Simulation summary

Hf4TiSe10, sheet by r²SCAN -> a-axis lattice constant 3.735 Å, unit-cell parameter b 32.27 Å, mean NN distance 2.634 Å, geometric thickness (center to center of the outermost atoms) 3.152 Å, shortest Hf–neighbor distance in the first coordination shell 2.640 Å, first-shell Hf bond distance (max.) 2.679 Å
InKSe2 (I-42d) by PET-OMat-S (machine-learned potential) -> atomic volume 34.6 A^3/atom [measured: InKSe2 (C2/c): volume 31.17 Å³/atom (diffraction)]
InN4ScY2 (Cm) by GGA-PBEsol -> a-axis lattice constant 11.02 Å, unit-cell parameter b 3.344 Å, unit cell dimension c 5.773 Å, theoretical density 6.223 g/cm³, mean NN distance 2.295 Å, β (conventional cell) 99.20 °
CuPt-ordered AlInP2 (R3m), under 0.5 GPa by GGA-PBEsol (remark: without LO-TO splitting) -> ω_max(Γ) 421 cm^-1